First-principles data

Cu3AsSe4 (P-43m), uniaxial strain ε = -1% along [001]
functional: vdW-DF-C09
atomic volume: 21.7 Å3/atom

BaMgF4 (Cmcm)
functional: MACE-MPA-0 (machine-learned potential)
atomic volume: 15.3 Å3/atom
lab value: BaMgF4 (Cmc21): volume = 14.47 Å³/atom (150 K, diffraction)

InGa6P7 (I-4m2), +2% (110) biaxial strain
functional: HSE06
atomic volume: 21.5 Å3/atom

Ni3AgCuIn3 (Pmm2)
functional: TM
atomic volume: 15.3 Å3/atom

C5H10CdN4O4S2 (P212121)
functional: rVV10
atomic volume: 11.0 Å3/atom

Pb3O4 (P42/mbc), uniaxial strain ε = -3.6% along [110]
functional: PBEsol
atomic volume: 18.2 Å3/atom
lab value: unstrained Pb3O4 (P42/mbc): volume = 18.20 Å³/atom (293 K, diffraction)

IrO2 (P42/mnm)
functional: SCAN
atomic volume: 10.6 Å3/atom
lab value: volume = 10.68 Å³/atom (diffraction)

Pt2GeSi (Pmc21)
functional: MACE-MPA-0 (machine-learned potential)
atomic volume: 16.0 Å3/atom

In8As7Sb (P-4m2), +2.4% biaxial strain in the (001) plane
functional: GFN1-xTB (tight binding)
atomic volume: 29.2 Å3/atom

CrCo2 (Cmcm)
functional: r2SCAN
atomic volume: 10.3 Å3/atom

K2OsBr6 (Fm-3m)
functional: r2SCAN
atomic volume: 30.8 Å3/atom
lab value: volume = 30.35 Å³/atom (diffraction)

NaCl-type YS
functional: r2SCAN
atomic volume: 21.1 Å3/atom
lab value: volume = 20.65 Å³/atom (diffraction)